Compound  Symmetry  Case  Functional  Remark  Result  experiment
monoclinic Sn2SiS4  P2_1/c  Au on the Sn site (3-fold site), site fraction 1/8  DFT-LDA  doubtful: it includes the strain energy of another functional's geometry  energy of substitution 2.63 eV  -
(11-20)-oriented 2H delafossite CuInO2 surface  -  d_slab = 6.6 Å  DFT-LDA  -  CBM depth below vacuum 4.82 eV  -
(10-10)-oriented hexagonal RbC8 surface  P6/mmm  d_slab = 4.3 Å  DFT-LDA  -  work function 4.58 eV  -
3C-AlN  -  -  r²SCAN  -  V/N 10.4 Å3/atom  AlN (P63mc): volume 10.43 Å³/atom (diffraction)
TiO2  -  (001) slab, thickness ≈ 9 Å, Se substituted for the outermost O  r²SCAN  -  CBM depth below vacuum 5.02 eV  -
cubic Li3NbS4  P-43m  -  GGA-PBEsol  -  V/N 27.1 Å3/atom  -
(110)-oriented CdTe surface  -  d_slab = 9.1 Å  HSE06@PBE  -  CBM depth below vacuum 3.55 eV  CdTe (F-43m): electron affinity 4.28 eV
Ga2Al2P3As  Cm  (010) surface, 3.9 Å film  r2SCAN+rVV10  -  CBM depth below vacuum 3.67 eV  -
(11-20)-oriented trigonal CdHgSeTe surface  P3m1  d_slab = 9.1 Å  PBE0+D4  -  VBM depth below vacuum 6.28 eV  -
orthorhombic NiZnSn8  C222  -  GGA-PBE  -  E_form -0.01 eV atom⁻¹  -
rhombohedral Li4Au2GaPb  R3m  -  r²SCAN  -  N(E) within ~0.4 eV of EF 0.276 states/eV per atom  -
NbTaS2Se2  -  two-dimensional structure  r²SCAN  -  work function 5.83 eV  -